We ran MACE-MPA-0 (machine-learned potential) on Ta₅W₃C₈ [R3̄m] (remark: without LO-TO splitting) and found that its top optical phonon is 608 cm⁻¹.

We ran GGA-PBEsol on a nanosheet of copper monoiodide and found that its lattice constant a is 4.083 Å, its mean distance to the nearest neighbour is 2.579 Å and its height between the outermost atoms is 3.809 Å.

When Ba₂ZrTiO₆ [Amm2] (+0.5% uniaxial strain along [100]) is calculated with GGA-PBE, the longest distance from Ti to its first shell of neighbours is 1.983 Å and the mean transverse strain is -0.160 %.

We ran MACE-MPA-0 (machine-learned potential) on Ta₂MoSi₆ [I4/mmm] and found that its bulk modulus is 210 GPa.

When AlB7N8 [P-6m2] is calculated with HSE06@PBE, the calculated smallest direct gap is 5.351 eV.

We ran MACE-MPA-0 (machine-learned potential) on CoRh2CuAl8 [Cmmm] and found that its shear modulus (Hill average) is 61.83 GPa and its Young's modulus (Hill average) is 159.3 GPa.

We ran GGA-PBE on YSc₂InN₄ [I4̄m2] (-1% biaxial strain in the (001) plane) (remark: doubtful) and found that its hole mass (harmonic mean over directions) is 0.376 m_e.

When NaCl-type sodium iodide is calculated with PET-OMAD-S (machine-learned potential), the volume is 33 Å³ per atom. When it is measured, the volume is 33.90 Å³/atom (diffraction).

We ran DFT-LDA on NaGa₄ [I4/mmm] (+1% uniaxial strain along [001]) and found that its density of states within about 0.2 eV of the Fermi level is 0.189 states/eV per atom, its energy relative to the unstrained cell is 0.659 meV/atom and its uniaxial stress, positive in tension is 1.257 GPa.

When Pb3Sn2S5 [C2/m] is calculated with SCAN, the volume is 26 Å³ per atom.

We ran GGA-PBE on PtCoSi4 [P4/mmm] and found that its energy of formation is -0.5 eV per atom.

We ran GGA-PBEsol on Co7Cu3 [Amm2] (-1% uniaxial strain along [010]) and found that its longest distance from Co to its first shell of neighbours is 2.563 Å and its mean transverse strain is 0.295 %.

We ran GGA-PBE on ZrSi₃C₄ [P3m1] and found that its hole mass (harmonic mean over directions) is 0.459 m_e.

We ran r²SCAN on gamma′-Ni₃Ga and found that its net moment is 0.2 μB per atom. When Ni3Ga (Pm-3m) is measured, the saturation moment per atom is 0.122 μB (doped with 1 at.% Fe; printed per Fe atom, magnetization).

When MgSi3 [P-6m2] is calculated with GGA-PBE, the density is 2.736 g/cm³, the mean distance to the nearest neighbour is 2.662 Å, the lattice constant a is 3.016 Å, the lattice constant c is 8.365 Å and the mean distance from the Si site to its 12 nearest neighbours is 2.849 Å.

When Mo₃CrN₄ [P3̄m1] (-1.6% uniaxial strain along [1-100]) is calculated with MACE-MPA-0 (machine-learned potential), the energy relative to the unstrained cell is 3.887 meV/atom and the uniaxial stress, positive in tension is -8.151 GPa.